Li6MoO6 in R-3 was studied in TASK, where its calculated E_gap equals 3.5 eV.
Within HSE06, FeRuSi3 in P21/c is found to have a calculated E_gap of 1.2 eV.
Cs₄Te₃S₃ in P2₁, monoclinic was studied in DD-RSH-CAM with spin-orbit coupling, where its calculated E_gap equals 2.3 eV.
Within HSE06, (NO)(PF5)(PF6) in P1 is found to have a calculated E_gap of 4.9 eV.
Cs₂Hf₆O₁₃ in C2/m, monoclinic was studied in HSE06, where its calculated E_gap equals 6.0 eV.
Within r²SCAN, tetragonal YPO₄ is found to have a calculated E_gap of 6.6 eV. As measured, it has an optical gap of 8.55 eV (powder, 7 K, exciton peak in VUV luminescence excitation spectrum).
Within HSE06, LiAlSi₇As₂ in P6₃mc, hexagonal is found to have a calculated E_gap of 0.4 eV.
Ti₅O₉ in C2/m, monoclinic was studied in r²SCAN, where its calculated E_gap equals 0.0 eV.
Ge₂Te₃ in C2, monoclinic was studied in DD-r2SCANH with spin-orbit coupling, where its calculated E_gap equals 1.2 eV.
Within HSE06, pyrite-type PbO₂ is found to have a calculated E_gap of 0.0 eV. In the lab, PbO2 (β, P42/mnm) shows an optical gap of 1.7 eV.
Within r2SCANh, ZnTiMoO₆ in P3, trigonal is found to have a calculated E_gap of 3.9 eV.
Within HSE06, GaGe₂SbTe₆ in P312, trigonal is found to have a calculated E_gap of 0.4 eV.
Within GW (G₀W₀@r2SCAN), Na2PtH4 in I4/mmm is found to have a calculated E_gap of 4.5 eV.
Na₁₆In₄SnTe₁₂ in I23, cubic was studied in HSE06, where its calculated E_gap equals 1.9 eV.
Within r²SCAN, LiTiIrSi in F-43m, cubic is found to have a calculated E_gap of 1.2 eV.
Within TASK, HfGe₂N₄ in P-3m1, trigonal is found to have a calculated E_gap of 2.3 eV.
cubic GaAs was studied in r2SCAN+rVV10, where its calculated E_gap equals 1.0 eV. When GaAs (F-43m) is measured, the band gap is 1.4 eV (cubic, 298 K).
Within HSE06, NaAcS₂ in R-3m, rhombohedral is found to have a calculated E_gap of 3.6 eV.
CdAs₂ in I4₁22, tetragonal was studied in HSE06, where its calculated E_gap equals 0.9 eV. Experiment gives it a band gap of 1.0 eV (approximate value, crystalline).
Within HSE06, GaAlSe₃ in Cm, monoclinic is found to have a calculated E_gap of 2.0 eV.
YbTa2O6 in Pnma was studied in HSE06, where its calculated E_gap equals 0.9 eV.
LiBiTe₂ in Fd-3m, cubic was studied in HSE06, where its calculated E_gap equals 1.8 eV.
YSbO4 in P-1 was studied in HSE06, where its calculated E_gap equals 4.3 eV.
OsBeSi in I4mm, tetragonal was studied in HSE06, where its calculated E_gap equals 1.2 eV.
Within HSE06+D3, In₂GaSiSe₃ in P-3m1, trigonal is found to have a calculated E_gap of 1.2 eV.
ZnSe₂O₅ in Pbcn, orthorhombic was studied in HSE06, where its calculated E_gap equals 4.4 eV.
Within HSE06, TiGe7O16 in Fmmm is found to have a calculated E_gap of 3.8 eV.
Rb₁₂Th₆Se₁₉ in Cm, monoclinic was studied in HSE06, where its calculated E_gap equals 3.0 eV.
Within r²SCAN, LiAl₂B₄N in R-3m, rhombohedral is found to have a calculated E_gap of 0.0 eV.
C₁₀H₁₇ in P-1, triclinic was studied in HSE06+D3, where its calculated E_gap equals 3.7 eV.
Within HSE06, La3BeTiTe3S4 in P63 is found to have a calculated E_gap of 1.4 eV.
Within r2SCAN+rVV10, Bi₂Sb in Pmma, orthorhombic is found to have a calculated E_gap of 0.0 eV.